formula  symmetry  case  lab value  method  computed energy gap [eV]
Ge2 La2 Lu2 O1  #139  -  -  HSE06 hybrid DFT  0.0
Ca1 O6 Pb1 Sn2  #123  -  -  mBJ  3.1
ordered K0.5Na0.5BiTi2O6  #38  -  -  DD-RSH-CAM  4.9
delta-gallium selenide  #186  -1.2% [1-100] uniaxial strain  GaSe (P63mc): band gap 2.3 eV (film, 3 layers, 77 K, scanning tunnelling spectroscopy)  r2SCAN+D3(BJ)  1.5
Mn1 O6 Pd1 Pt1  #163  without spin polarization  -  HSE06 hybrid DFT  0.0
Fe1 Hg1 Pt6  #123  -  -  DFT (PBEsol)  0.0
Li5PS4Cl2  Amm2  -1.5% uniaxial strain along [010]  -  DFT (PBEsol)  2.6
C10H16O5  P1  at 0.5 GPa  -  HSE06+D3(BJ)  7.2
ordered In0.75Al0.25P0.5As0.5  #1  lattice fixed to that of In3AlP2Sb2  -  HSE06 hybrid DFT  0.7
ordered Ba0.5Ca0.5Al2Se2Te2  #21  under uniaxial strain of +1.5% in the [010] direction, other dimensions fixed  -  HSE06 hybrid DFT  2.9
Cd1 Li2 Se4 Si1  #31  -  -  evGW0@PBEsol  3.3
TiRhP  Pnma  on the lattice of ZrRhP  -  r2SCAN meta-GGA  0.0
antimony selenoiodide (SbSeI)  #186  -  SbSeI (Pnma): optical gap 1.66 eV (single crystal, 300 K, optical transmission)  QSGW  2.1
Cd1 Cs1 La1 Te3  #63  +1.5% [100] uniaxial strain  -  B3LYP  2.9
ScAgNiGa  P63mc  -  -  DFT-LDA  0.0
Ge1 Pt4 Te5  #166  (11-20) in-plane biaxial strain of +2.4%  -  HSE06 hybrid DFT  0.0